First-principles data

At the r2SCAN+rVV10 level, AlOsC5N5 (Imm2) shows a static dielectric constant ε0 of 4.
At the r2SCAN meta-GGA level, HfLiF5 (I-4) shows a static dielectric constant ε0 of 8.
According to r2SCAN+rVV10, LiBr3·2H2O (P1) has a static dielectric constant ε0 of 7.
According to r2SCAN meta-GGA, β-bismuth(III) arsenate has a static dielectric constant ε0 of 33.
According to r2SCAN meta-GGA, InCs3F6 (P21/c) has a static dielectric constant ε0 of 8.
At the r2SCAN meta-GGA level, zinc blende germanium carbide shows a static dielectric constant ε0 of 10.
According to HSE06 hybrid DFT, LiRaF3 (Pm-3m) has a static dielectric constant ε0 of 16.
At the DFT (PBEsol) level, Li2B4O7 (I41cd) shows a static dielectric constant ε0 of 6. Experiment gives it a static permittivity of 9.5 (single crystal, (110) cut, <001> propagation SAW substrate).
According to r2SCAN+rVV10, NbAgRb2Te4 (Fddd) has a static dielectric constant ε0 of 9.
According to r2SCAN+rVV10, NbCuK2Se4 (Fddd) has a static dielectric constant ε0 of 8.
At the r2SCAN+rVV10 level, AlLi2Cl5 (P21) shows a static dielectric constant ε0 of 4.
According to r2SCAN meta-GGA, NaVO3 (P21/m) has a static dielectric constant ε0 of 8. Experimentally, NaVO3 (α, C2/c) has a static permittivity of 17 (single crystal, along Z).
According to r2SCAN meta-GGA, Ruddlesden–Popper Ti2Nd2O5S2 has a static dielectric constant ε0 of 87.
At the r2SCAN meta-GGA level, tricalcium tungstate (Ca3WO6) (P21/c) shows a static dielectric constant ε0 of 24. Experiment gives Ca3WO6 (P21/c) a static permittivity of 15.3 (polycrystal, microwave dielectric measurement).
At the r2SCAN meta-GGA level, Suzuki-type MgNa6Cl8 shows a static dielectric constant ε0 of 5.
According to r2SCAN meta-GGA, B3As2PO12 (C2) has a static dielectric constant ε0 of 6.